Calculated properties

Q: What does PBE give for trigonal C$_2$GaV (P3m1)?
A: The E$_{form}$ is 0.36 eV per atom.

Task: estimate the AM05 result for auricupride (AuCu$_3$).
Answer: E$_{form}$ -0.02 eV per atom
Measurements on AuCu3 (Pm-3m) find a formation enthalpy of -26.8 kJ/mol (L12).

Q: What does MACE-MPA-0+D3(BJ) (machine-learned potential) give for rhombohedral BiO$_{14}$Sb$_3$Si$_4$ (R$\bar{3}$m)?
A: The E$_{form}$ is -2.09 eV per atom.

Task: estimate the LAK result for monoclinic Ge$_3$Ni$_2$Pd$_2$Si (Pm) (remark: doubtful: it includes the strain energy of another functional's geometry).
Answer: E$_{form}$ -0.21 eV per atom

Task: estimate the MACE-MPA-0 (machine-learned potential) result for hexagonal Re$_2$Si (P6$_3$/mmc).
Answer: E$_{form}$ 0.13 eV per atom

Q: What does LDA give for trigonal MoReS$_2$Se$_2$ (P3m1) (remark: doubtful: it includes the strain energy of another functional's geometry)?
A: The E$_{form}$ is -0.60 eV per atom.

Q: What does PET-MAD-S 1.6+D3(BJ) (machine-learned potential) give for CuAlCl2Br2 (Cm)?
A: The E$_{form}$ is -1.19 eV per atom.

Task: estimate the LDA result for trigonal S$_6$Se$_2$VW$_3$ (P3m1) (remark: doubtful: it includes the strain energy of another functional's geometry).
Answer: E$_{form}$ -0.92 eV per atom

Task: estimate the rSCAN result for cubic BaKNbO$_6$Sn (F$\bar{4}$3m) (remark: doubtful: it includes the strain energy of another functional's geometry).
Answer: E$_{form}$ -2.64 eV per atom

Q: What does rev-vdW-DF2 give for orthorhombic Cl$_3$I$_3$Ru$_2$ (Amm2)?
A: The E$_{form}$ is -0.54 eV per atom.

Q: What does LDA give for orthorhombic Al$_3$AsP$_2$ (Imm2) (remark: doubtful: it includes the strain energy of another functional's geometry)?
A: The E$_{form}$ is -0.56 eV per atom.

Q: What does LDA give for Cu2InGaO4 (P-3m1)?
A: The E$_{form}$ is -1.36 eV per atom.

Task: estimate the rev-vdW-DF2 result for monoclinic Al$_2$InN$_6$Sc$_3$ (C2) (remark: doubtful: it includes the strain energy of another functional's geometry).
Answer: E$_{form}$ -1.45 eV per atom

Task: estimate the LDA result for orthorhombic Br$_2$HNaZn (Pmmm).
Answer: E$_{form}$ -1.03 eV per atom

Q: What does LDA give for orthorhombic GeSe (Cmcm)?
A: The E$_{form}$ is -0.21 eV per atom.
Experiment gives GeSe (Pnma) a formation enthalpy of -50.3 kJ/mol (298.15 K, fluorine combustion calorimetry).

Q: What does MACE-MPA-0 (machine-learned potential) give for tetragonal O$_8$Si$_2$TiZr (I$\bar{4}$)?
A: The E$_{form}$ is -3.02 eV per atom.

Q: What does MACE-MPA-0 (machine-learned potential) give for NaCu2 (Fd-3m)?
A: The E$_{form}$ is 0.10 eV per atom.

Task: estimate the LDA result for Li2TaNbO6 (R3).
Answer: E$_{form}$ -2.95 eV per atom

Q: What does SevenNet-l3i5 (machine-learned potential) give for cubic AlLi$_2$Ti (Fm$\bar{3}$m)?
A: The E$_{form}$ is 0.08 eV per atom.

Q: What does PET-OMat-S (machine-learned potential) give for tetragonal Al$_2$Pt (I4/mmm)?
A: The E$_{form}$ is -0.71 eV per atom.
In experiments on Al2Pt (Fm-3m), the formation enthalpy is -252 kJ/mol (quoted from the de Boer and Pretorius compilations).

Task: estimate the PBE result for IrCoNiPdSi8 (R3m).
Answer: E$_{form}$ -0.39 eV per atom

Task: estimate the PBE result for tetragonal Ba$_2$HfO$_6$Zr (P4/mmm).
Answer: E$_{form}$ -3.30 eV per atom

Q: What does r2SCAN give for cubic CsKO (F$\bar{4}$3m) (remark: doubtful: it includes the strain energy of another functional's geometry)?
A: The E$_{form}$ is -1.04 eV per atom.

Q: What does PBE give for monoclinic Al$_7$InN$_8$ (Cm) (remark: doubtful: it includes the strain energy of another functional's geometry)?
A: The E$_{form}$ is -1.18 eV per atom.

Q: What does SevenNet-l3i5 (machine-learned potential) give for NiMn (R-3m)?
A: The E$_{form}$ is 0.06 eV per atom.

Task: estimate the PET-OMAD-S (machine-learned potential) result for monoclinic As$_7$In$_8$P (Pm).
Answer: E$_{form}$ -0.20 eV per atom

Task: estimate the RPBE result for cubic Al$_3$NNi (Pm$\bar{3}$m).
Answer: E$_{form}$ -0.14 eV per atom

Q: What does PBE give for hexagonal C$_2$Sc (P6/mmm)?
A: The E$_{form}$ is 0.36 eV per atom.

Q: What does PBE+D3(BJ) give for tetragonal As$_4$Ga$_3$In (P$\bar{4}$m2) (remark: doubtful: it includes the strain energy of another functional's geometry)?
A: The E$_{form}$ is -0.28 eV per atom.

Task: estimate the PBEsol result for Mg5S2Se2Te (I4mm).
Answer: E$_{form}$ -1.21 eV per atom

Task: estimate the LDA result for rhombohedral AlAs$_4$GaIn$_2$ (R3m).
Answer: E$_{form}$ -0.29 eV per atom

Q: What does LDA give for half-Heusler NiSnTi (F$\bar{4}$3m)?
A: The E$_{form}$ is -0.57 eV per atom.